Computed values

According to PET-OMAD-S (machine-learned potential), Ta$_{6}$AlGeC$_{4}$ (P$\bar{6}$m2) has a stiffness matrix element C44 of 158.5 GPa, a ν (Hill average) of 0.279, a longitudinal sound velocity v$_{l}$ (polycrystalline) of 5.262 km/s, a speed of sound (shear waves, polycrystal) of 2.912 km/s and a Debye characteristic temperature from elastic data of 410.9 K.
According to GGA-PBEsol, Na$_{3}$Ag$_{2}$ (P4/mmm) has a unit cell dimension a of 3.716 Å, a lattice parameter c of 17.39 Å, a density ρ of 3.936 g/cc, a mean nearest-neighbor separation of 3.078 Å, a d$_{min}$(Ag–first shell) of 2.966 Å and a largest Ag–ligand distance in the first coordination shell of 3.147 Å.
According to GGA-PBE, a two-dimensional structure of TiSeTe has an electron affinity of 5.15 eV.
At the GGA-PBE level, YVSi3 (P63/mmc) shows a formation energy per atom of -0.54 eV per atom.
At the revTPSS level, Hf$_{2}$CN (P4/mmm) shows a theoretical electronic band gap of 0.00 eV.
Experimentally, BeO (P63mc) has a band gap of 10.6 eV. According to PW91, beta-BeO has a theoretical electronic band gap of 7.30 eV.
According to r²SCAN, chalcopyrite CuBSe$_{2}$ has a mean atomic volume of 16.9 A^3/atom.
According to r²SCAN, ordered Hf$_{0.5}$Ti$_{0.5}$W$_{2}$ (F$\bar{4}$3m) has a density of states within about 0.2 eV of the Fermi energy of 0.378 states/eV per atom.
When SiO2 (P42/mnm) is measured, the density is 4.289 g/cm³ (stishovite) and a = 4.179, c = 2.665 Å (stishovite, 298 K, X-ray diffraction). At the GGA-PBEsol level, rutile-type SiO$_{2}$ shows a density ρ of 4.230 g/cc, a mean nearest-neighbor separation of 1.766 Å, a unit cell dimension a of 4.196 Å, a lattice parameter c of 2.679 Å and an average Si-site bond length (6 nearest neighbors) of 1.783 Å.
According to bond-order (force field), ordered Cd$_{0.5}$Zn$_{0.5}$Te (P3m1) (remark: without LO-TO splitting) has an ω$_{max}$(Γ) of 225 cm^-1.
At the vdW-DF level, BVO4 (I-4) (+0.8% uniaxial strain along [110]) (remark: doubtful) shows a hole effective mass (harmonic mean over directions) of 2.736 m₀.
According to RPBE, CaPdF$_{6}$ (R$\bar{3}$) has a formation energy per atom of -2.45 eV per atom.
According to PW91, CdZnTi2O6 (R3) has an electron effective mass of 2.83 m₀.
According to GGA-PBE, ordered In$_{0.25}$Ga$_{0.5}$Al$_{0.25}$P (Pm) has a mean atomic volume of 22.1 A^3/atom.
At the GGA-PBE level, Hf$_{2}$Nb$_{3}$ (Fmmm) (+1.5% biaxial strain in the (100) plane) shows a mean atomic volume of 19.8 A^3/atom.
At the MS2 level, Cd3Se2Te (P-3m1) (remark: doubtful: it includes the strain energy of another functional's geometry) shows a formation energy per atom of -0.40 eV per atom.
At the SevenNet-0 (machine-learned potential) level, AuSn2Sb2 (Aea2) (+1% biaxial strain in the (001) plane) shows a mean atomic volume of 27.0 A^3/atom.
According to GGA-PBEsol, CoZnO$_{2}$ (R$\bar{3}$m) has a density ρ of 6.899 g/cc, a mean nearest-neighbor separation of 2.112 Å, a unit cell dimension a of 2.934 Å, a lattice parameter c of 15.14 Å and an average Zn-site bond length (6 nearest neighbors) of 2.113 Å.
At the GGA-PBE level, Hf$_{2}$GeO$_{6}$ (P$\bar{3}$m1) shows an electron effective mass of 0.85 m₀.
At the MACE-MPA-0 (machine-learned potential) level, Cu$_{2}$SnO$_{4}$ (Pbam) shows a formation energy per atom of -1.02 eV per atom.
Experimentally, BN (hexagonal (layered), P63/mmc) has a smallest direct gap of 6.42 eV (film, 300 K, photocurrent excitation spectroscopy). According to GW (G0W0 from PBE), r-BN has a theoretical minimum direct band gap of 6.418 eV.
At the LDA level, CrTiWN$_{3}$ (P$\bar{3}$m1) shows a net magnetic moment μ of 0.30 μ_B/atom.
According to GGA-PBE, MoGe (P2$_{1}$3) has a mean atomic volume of 15.6 A^3/atom.
At the PBE+D3(BJ) level, Mg$_{2}$Sn$_{3}$O$_{5}$ (I$\bar{4}$m2) (on the lattice of Mg2Zn3O5) shows a density of states within about 0.2 eV of the Fermi energy of 0.277 states/eV per atom.